Simulation summary

PBEsol predicts that the (11$\bar{2}$0) surface plane of SnGe$_2$SeTe$_2$ (No. 156) (d$_{slab}$ = 8.3 Å) has a mean distance to the nearest neighbour of 2.708 Å, a distance between the film's outermost nuclei of 6.530 Å and a shortest distance between two atoms of 2.590 Å.

revPBE predicts that scheelite zirconium germanate has a formation energy of -2.43 eV/atom.

PBE predicts that Pb2O3 (P21/c) has a volume of 16.3 Å³/atom. Experiment gives it a volume of 15.28 Å³/atom (diffraction).

r2SCAN gives Al3GaO6 (R3) a lattice constant a of 4.817 Å and a lattice constant c of 13.10 Å.

PBE gives a neutral Ti vacancy defect ($\mathrm{Vac_{Ti}}$) (11-fold site) in Ti$_6$BSi$_2$ (No. 189) (27-atom simulation cell, with respect to the elemental phases) a formation energy of 3.64 eV.

PBE predicts that MoRe (No. 166) has a lattice constant a of 2.791 Å and a lattice constant c of 13.71 Å.

WC predicts that ZnGePAs (No. 160) (remark: doubtful: it includes the strain energy of another functional's geometry) has a formation energy of 0.01 eV/atom.

WC gives a neutral Hf vacancy defect ($\mathrm{Vac_{Hf}}$) in HfTa$_2$C$_3$ (No. 164) (24-atom simulation cell) a density of states within about 0.4 eV of the Fermi level of 0.262 states/eV per atom.